DFT results

CaInF$_{6}$ (space group #225), +1.5% biaxial strain parallel to (001)
functional: DFT (r2SCAN)
mean in-plane stress, positive in tension: 1.923 GPa

KLaSn$_{2}$O$_{6}$ (space group #121), -1% biaxial strain parallel to (001)
functional: DFT (r2SCAN)
lattice constant a: 5.615 Å
lattice constant c: 8.322 Å
density: 6.473 g/cm³
mean distance to the nearest neighbour: 2.159 Å
shortest distance from O to its first shell of neighbours: 2.043 Å
longest distance from O to its first shell of neighbours: 2.081 Å

ordered In$_{0.5}$Ga$_{0.5}$S$_{0.5}$Se$_{0.5}$, ultrathin sheet, isotropic in-plane strain of +0.75%
functional: PET-OMAD-S (machine-learned potential)
energy relative to the unstrained cell: 0.688 meV/atom
mean in-plane stress, positive in tension: 0.294 N/m

Pt$_{3}$Ag$_{5}$ (space group #65)
functional: PET-MAD-S 1.6 (machine-learned potential)
bulk modulus: 132 GPa

BeIn$_{2}$SiN$_{4}$ (space group #121)
functional: DFT (PBEsol)
bulk modulus: 169 GPa

ordered Cd$_{0.5}$Hg$_{0.5}$S (space group #11)
functional: hybrid DFT (HSE06)
remark: doubtful: it includes the strain energy of another functional's geometry
formation energy: -0.37 eV per atom

Sr$_{3}$Cu$_{2}$Zn$_{2}$Sb$_{4}$ (space group #164)
functional: DFT (PBEsol)
remark: without LO-TO splitting
highest zone-center phonon: 188 cm⁻¹

TaCu$_{6}$Al$_{5}$ (space group #65)
functional: DFT (r2SCAN)
volume: 13.4 Å³ per atom

ordered CuBa$_{0.5}$Sr$_{0.25}$Ca$_{0.25}$Bi (space group #12)
functional: TM
density of states within about 0.4 eV of the Fermi level: 0.216 states/eV per atom

TaRu$_{3}$ (space group #221)
functional: DFT (r2SCAN)
bulk modulus: 299 GPa

Ba2RuCdN (space group P4/mmm), on the lattice of Ba2RuZnN
functional: hybrid DFT (HSE06)
bulk modulus: 66 GPa

ScPtNiGe$_{2}$ (space group #119)
functional: DFT (r2SCAN)
theoretical band gap: 0.00 eV

RhAs (space group Pnma), -1.6% uniaxial strain along [001]
functional: DFT (r2SCAN)
longest distance from As to its first shell of neighbours: 2.600 Å
mean transverse strain: 0.539 %

OsCl$_{4}$ (space group #65), -1% biaxial strain parallel to (001)
functional: PET-OMat-S+D3(BJ) (machine-learned potential)
energy relative to the unstrained cell: 0.654 meV/atom
mean in-plane stress, positive in tension: -0.467 GPa

ordered RhIn$_{0.25}$Al$_{0.75}$ (space group #123)
functional: DFT (r2SCAN)
formation energy: -0.95 eV per atom

C$_{22}$H$_{17}$N (space group #5), pressure: 3 GPa
functional: HSE06+D3
longest distance from H to its first shell of neighbours: 1.081 Å
change in volume: -13.90 %

Ag$_{3}$BiSe$_{4}$ (space group #121)
functional: DFT-LDA
density of states within about 0.2 eV of the Fermi level: 0.568 states/eV per atom

Mg3Cu3P4 (space group P-43m)
functional: DFT (PBEsol)
theoretical band gap: 0.00 eV

CrIr$_{4}$Rh$_{2}$Pd (space group #115)
functional: DFT (PBEsol)
density of states within about 0.2 eV of the Fermi level: 1.004 states/eV per atom
spin polarisation near the Fermi level: 7.17 %
largest spin moment on one atom: 0.767 μB

LaAgAuGa$_{2}$ (space group #129)
functional: MACE-MPA-0 (machine-learned potential)
bulk modulus: 78 GPa

Li$_{3}$PO$_{4}$ (space group #121)
functional: PET-OMat-S (machine-learned potential)
remark: without LO-TO splitting
highest zone-center phonon: 964 cm⁻¹
measured: Li3PO4 (Pnma): highest zone-centre phonon 1153 cm⁻¹ (powder, infrared absorption)

MgBr$_{2}$ (space group #225)
functional: hybrid DFT (HSE06)
theoretical smallest direct gap: 3.538 eV
measured: MgBr2 (P-3m1): band gap 8.2 eV

Cs$_{2}$Cu$_{2}$ZrTe$_{4}$ (space group #21)
functional: hybrid DFT (HSE06)
volume: 34.6 Å³ per atom

GaCdBi$_{2}$ (space group #225)
functional: DFT-LDA
remark: doubtful
density of states within about 0.2 eV of the Fermi level: 0.465 states/eV per atom
mean Fermi velocity: 9.962 10⁵ m/s